Simulation summary

crystal	space group	case	expt.	method	remark	result
CdO	Fm-3m	-	formation enthalpy = -62.35 kcal/mol (298 K)	DFT-HSE06	doubtful: it includes the strain energy of another functional's geometry	ΔH_f -1.1 eV/atom
K2ThCu2S4	C2/m	at 1.5 GPa	-	HISS	without LO-TO splitting	highest Γ-point phonon frequency 323 cm⁻¹
Hf4RhZn	P4/mmm	-	-	DFT-PBEsol	-	compression modulus 136 GPa
Cu2InAlO4	C2/m	-	-	PET-OMAD-S (machine-learned potential)	without LO-TO splitting	highest Γ-point phonon frequency 696 cm⁻¹
BaGa2S2Te2	Cccm	-	-	DFT-PBEsol	-	static ε_r 12
Ti3SeO5	P31m	-	-	DFT (LDA)	-	ΔH_f -3.0 eV/atom
YFe2Ga2C	P4/mmm	-	-	DFT-PBEsol	-	ΔH_f -0.4 eV/atom
Ba2MnZn2P2O2	I4/mmm	-	-	PET-OMat-S (machine-learned potential)	-	compression modulus 59 GPa
IrPdGeSi	Pmn21	-	-	DFT-PBEsol	-	ΔH_f -0.6 eV/atom
TaNbNi4Al6	I4/mmm	-	-	PET-OMat-S (machine-learned potential)	-	min. optical phonon freq. at Γ (imag. as negative) 109.8 cm⁻¹
BaZn2Pb3S6	C2/m	-	-	DFT-r2SCAN	-	mass density 5.868 g/cm3; ⟨d_NN⟩ 2.583 Å; unit-cell edge length a 7.324 Å; b 12.40 Å; c lattice constant 6.981 Å; conventional unit-cell parameter β 105.0 °
SrAuSi	P-6m2	-	-	HSEsol	without LO-TO splitting	highest Γ-point phonon frequency 286 cm⁻¹
alpha-Ge3N4	-	ε_[11-20] = +2.4%, uniaxial	-	r2SCAN+D3(BJ)	-	atomic volume 12 Å^3/atom
NaCu2VSe4	P-42m	keeping the AgCu2VSe4 lattice	-	DFT-PBEsol	without LO-TO splitting	highest Γ-point phonon frequency 365 cm⁻¹
HgBiOSe	C2	-	-	DFT-r2SCAN	-	min. optical phonon freq. at Γ (imag. as negative) 15.43 cm⁻¹; relative permittivity ε_r (electronic contribution, averaged over directions) 9.865; static refractive index n(0) averaged over directions 3.141
Ca3S2Se	Immm	-	-	r2SCAN0	-	calculated band-gap energy 4.2 eV
La2Al3Ga	Pmm2	keeping the La2Al3Si lattice	-	DFT-HSE06	doubtful	density of states within about 0.2 eV of the Fermi energy 0.473 states/eV per atom
NaCuAl2Se4	I-4	-	-	DFT-HSE06	-	min. optical phonon freq. at Γ (imag. as negative) 54.96 cm⁻¹
V4MnOs5	Amm2	-	-	DFT-r2SCAN	-	ΔH_f -0.2 eV/atom
Mg2Cd4S3Se3	Cm	-	-	HISS	-	calculated band-gap energy 1.8 eV
GaTaO4	C2/m	keeping the InTaO4 lattice	unstrained GaTaO4 (P2/c): band gap = 4.61 eV (powder, diffuse reflectance)	DFT-r2SCAN	-	calculated band-gap energy 4.0 eV
InGa3P3Sb	R3m	under biaxial strain of +1% in the (0001) plane	-	SevenNet-0 (machine-learned potential)	-	atomic volume 24 Å^3/atom
GaAlP2	R-3m	-	-	PET-OMAD-S (machine-learned potential)	-	atomic volume 21 Å^3/atom
Cu3Ga2	C2/m	-	-	HISS+SOC	-	calculated band-gap energy 0.0 eV
CsPbBr3	Cmcm	under biaxial strain of +3.6% in the (010) plane	unstrained CsPbBr3 (Pnma): volume = 39.66 Å³/atom (293 K, diffraction)	DFT-r2SCAN	-	atomic volume 39 Å^3/atom
In2GaBi3	Cm	-	-	HSE12s+SOC	-	calculated band-gap energy 0.0 eV
BaRhGeSi2	I4mm	-	-	SCAN+rVV10	-	atomic volume 20 Å^3/atom
MgTiFe4	F-43m	-	-	EAM (force field)	-	G_H 74.75 GPa; VRH Young's modulus 193.7 GPa; C11 245.6 GPa; C12 113.8 GPa; C44 81.32 GPa; isotropic Poisson ratio (VRH) 0.295
Y2PtGa3	Cm	-	-	DFT-PBEsol	-	density of states within about 0.2 eV of the Fermi energy 0.459 states/eV per atom; G_H 52.25 GPa; VRH Young's modulus 133.5 GPa; directionally averaged bare plasma frequency 3.359 eV; ρ_0λ averaged over transport directions 20.79 10⁻¹⁶ Ω m²; isotropic Poisson ratio (VRH) 0.278
Pd4Ag3Au	R-3m	-	-	r2SCAN+rVV10	-	density of states within about 0.4 eV of the Fermi energy 0.524 states/eV per atom
Sr4PtPd	P-1	-	-	GAM	-	atomic volume 40 Å^3/atom
Zr2MoCu	P4/mmm	-	-	MACE-MPA-0 (machine-learned potential)	-	C44 36.92 GPa; isotropic Poisson ratio (VRH) 0.333; aggregate compressional wave velocity V_P 4.760 km/s; transverse elastic wave velocity in the polycrystal 2.381 km/s; Debye temperature from elastic constants 302.4 K